Simulation summary

[r²SCAN] rhombohedral RbTbSe₂ in R3̄m: atomic volume = 31 Å^3/atom [experiment: volume = 30.37 Å³/atom (153 K, diffraction)]
[r²SCAN] B19 MoPt: atomic volume = 15 Å^3/atom
[BEEF-vdW] tetragonal CsAuCl₃ perovskite in I4/mmm: atomic volume = 34 Å^3/atom [experiment: volume = 30.49 Å³/atom (diffraction)]
[BLYP] monoclinic Li₂In₂SiS₆ in Cc: atomic volume = 25 Å^3/atom [experiment: volume = 21.87 Å³/atom (296 K, diffraction)]
[GGA-PBEsol] smithsonite (ZnCO3) in R-3c: atomic volume = 9 Å^3/atom [experiment: volume = 9.39 Å³/atom (diffraction)]
[rVV10] rock salt sodium iodide: atomic volume = 34 Å^3/atom [experiment: volume = 33.90 Å³/atom (diffraction)]
[optB88-vdW] tetragonal Re₂Al in I4/mmm: atomic volume = 14 Å^3/atom
[PBEsol, at 300 K with vibrations, on the crystal relaxed again in that] cubic cerium hexaboride in Pm3̄m: atomic volume = 10 Å^3/atom [experiment: volume = 10.12 Å³/atom (165 K, diffraction)]
[GGA-PBEsol] rock salt barium selenide in Fm3̄m: atomic volume = 35 Å^3/atom [experiment: volume = 35.94 Å³/atom (diffraction)]
[revTPSS] AlB2-type vanadium diboride: atomic volume = 8 Å^3/atom [experiment: volume = 7.82 Å³/atom (diffraction)]
[RPBE] orthorhombic lithium metagermanate in Cmc2₁: atomic volume = 12 Å^3/atom [experiment: volume = 10.66 Å³/atom (diffraction)]
[r²SCAN] Pd2Si in P-62m: atomic volume = 14 Å^3/atom [experiment: volume = 13.94 Å³/atom (diffraction)]
[HSEsol] ReCl3 in R-3m (remark: it relaxed far from the starting structure): atomic volume = 28 Å^3/atom [experiment: volume = 26.13 Å³/atom (diffraction)]
[LAK] KInS2 in C2/c: atomic volume = 29 Å^3/atom [experiment: volume = 27.91 Å³/atom (diffraction)]
[HSE] LaCu2 in P6/mmm: atomic volume = 21 Å^3/atom [experiment: volume = 20.81 Å³/atom (diffraction)]
[r2SCAN+D3] rhombohedral BiSbTeSe₂ in R3m: atomic volume = 30 Å^3/atom
[optB88-vdW] SrHfO3 in Pnma: atomic volume = 14 Å^3/atom
[B3LYP] 3R-copper gallium oxide: atomic volume = 11 Å^3/atom [experiment: volume = 11.32 Å³/atom (diffraction)]
[GGA-PBEsol] Ta₄AlC₃ MAX phase: atomic volume = 13 Å^3/atom [experiment: volume = 12.64 Å³/atom (293 K, diffraction)]
[BLYP] C15 ScIr₂: atomic volume = 18 Å^3/atom [experiment: volume = 16.53 Å³/atom (diffraction)]
[revPBE+D3] rock salt cesium hydride in Fm3̄m: atomic volume = 33 Å^3/atom [experiment: volume = 32.40 Å³/atom (diffraction)]
[r²SCAN] Na2Ti6O13 in C2/m: atomic volume = 12 Å^3/atom [experiment: volume = 12.20 Å³/atom (diffraction)]
[PET-OMATPES (a learned potential that was trained on r2SCAN), at its own relaxed structure and not DFT's] Mo5Ge3 in P63/mcm: atomic volume = 15 Å^3/atom
[r2SCANh] ordoñezite (zinc antimonate): atomic volume = 11 Å^3/atom [experiment: volume = 11.19 Å³/atom (diffraction)]